First-principles data

formula, symmetry, method, result, measured
intermetallic Sc2InAl2, #127, "r2SCAN, quasi-harmonic to first order", average linear CTE at 300 K (r2SCAN) 14.6 ppm/K; r2SCAN average linear TEC in the range 300–1000 K 15.6 ppm/K; r2SCAN Grüneisen parameter γ at 300 K 1.718; constant-volume thermal pressure coefficient at 300 K from the r2SCAN functional 3.24 MPa/K, -
lanthanum aluminum germanide La2Al2Ge3, #12, "r2SCAN, quasi-harmonic to first order", average linear CTE at 300 K (r2SCAN) 11.66 ppm/K; r2SCAN average linear TEC in the range 300–1000 K 12.2 ppm/K; r2SCAN Grüneisen parameter γ at 300 K 1.47; constant-volume thermal pressure coefficient at 300 K from the r2SCAN functional 2.43 MPa/K, -
B2 Co9 Ge4, #121, "r2SCAN, quasi-harmonic to first order", average linear CTE at 300 K (r2SCAN) 12.1 ppm/K; r2SCAN average linear TEC in the range 300–1000 K 13.4 ppm/K; r2SCAN Grüneisen parameter γ at 300 K 2.01; constant-volume thermal pressure coefficient at 300 K from the r2SCAN functional 6.91 MPa/K, -
scheelite-type CaSeO4, -, "r2SCAN+rVV10, quasi-harmonic to first order", average linear CTE at 300 K (r2SCAN) 13.0 ppm/K; r2SCAN average linear TEC in the range 300–1000 K 14.5 ppm/K; r2SCAN Grüneisen parameter γ at 300 K 1.40; constant-volume thermal pressure coefficient at 300 K from the r2SCAN functional 3.45 MPa/K, -
intermetallic Co4Ni7Cu, #164, "r2SCAN, quasi-harmonic to first order", average linear CTE at 300 K (r2SCAN) 11.8 ppm/K; r2SCAN average linear TEC in the range 300–1000 K 12.6 ppm/K; r2SCAN Grüneisen parameter γ at 300 K 2.02; constant-volume thermal pressure coefficient at 300 K from the r2SCAN functional 7.43 MPa/K, -
NiAs-type BaO, -, "r2SCAN, quasi-harmonic to first order", average linear CTE at 300 K (r2SCAN) 16.0 ppm/K; r2SCAN average linear TEC in the range 300–1000 K 16.7 ppm/K; r2SCAN Grüneisen parameter γ at 300 K 1.87; constant-volume thermal pressure coefficient at 300 K from the r2SCAN functional 3.49 MPa/K, "BaO (Fm-3m): Grüneisen parameter = 1.56; BaO (NaCl type, Fm-3m): linear thermal expansion coefficient = 12.8 10⁻⁶/K (mean coefficient on heating, labelled alpha-1000)"
GaAlSb2, R3m, "r2SCAN+rVV10, quasi-harmonic to first order", average linear CTE at 300 K (r2SCAN) 5.4 ppm/K; r2SCAN average linear TEC in the range 300–1000 K 5.9 ppm/K; r2SCAN Grüneisen parameter γ at 300 K 0.68; constant-volume thermal pressure coefficient at 300 K from the r2SCAN functional 0.91 MPa/K, -
chalcopyrite ZnSiAs2, #122, "r2SCAN, quasi-harmonic to first order", average linear CTE at 300 K (r2SCAN) 6.51 ppm/K; r2SCAN average linear TEC in the range 300–1000 K 7.2 ppm/K; r2SCAN Grüneisen parameter γ at 300 K 0.86; constant-volume thermal pressure coefficient at 300 K from the r2SCAN functional 1.48 MPa/K, -
Ruddlesden-Popper Sr2TiO4, #139, "r2SCAN, quasi-harmonic to first order", average linear CTE at 300 K (r2SCAN) 11.0 ppm/K; r2SCAN average linear TEC in the range 300–1000 K 12.3 ppm/K; r2SCAN Grüneisen parameter γ at 300 K 1.80; constant-volume thermal pressure coefficient at 300 K from the r2SCAN functional 4.47 MPa/K, "linear thermal expansion coefficient = 12.7 10⁻⁶/K (K2NiF4 type, along c, 298 to 1273 K)"
magnesium tantalum nitride MgTa2N3, #193, "r2SCAN, quasi-harmonic to first order", average linear CTE at 300 K (r2SCAN) 5.6 ppm/K; r2SCAN average linear TEC in the range 300–1000 K 7.01 ppm/K; r2SCAN Grüneisen parameter γ at 300 K 1.67; constant-volume thermal pressure coefficient at 300 K from the r2SCAN functional 4.86 MPa/K, -
molybdenum silicide Mo3Si4, #139, "r2SCAN, quasi-harmonic to first order", average linear CTE at 300 K (r2SCAN) 6.5 ppm/K; r2SCAN average linear TEC in the range 300–1000 K 7.3 ppm/K; r2SCAN Grüneisen parameter γ at 300 K 1.66; constant-volume thermal pressure coefficient at 300 K from the r2SCAN functional 4.32 MPa/K, -
hafnon (HfSiO4), -, "r2SCAN, quasi-harmonic to first order", "average linear CTE at 300 K (r2SCAN) 2.8 ppm/K; r2SCAN average linear TEC in the range 300–1000 K 3.9 ppm/K; r2SCAN Grüneisen parameter γ at 300 K 0.76; constant-volume thermal pressure coefficient at 300 K from the r2SCAN functional 1.95 MPa/K; r2SCAN a-axis CTE at 300 K 2.1 ppm/K; αb (300 K, r2SCAN) 2.1 ppm/K", "linear thermal expansion coefficient = 2.77 10⁻⁶/K (polycrystal, 298 K, high-temperature XRD), linear thermal expansion coefficient = 3 10⁻⁶/K (in the basal plane, 293 to 793 K, quoted from Bayer)"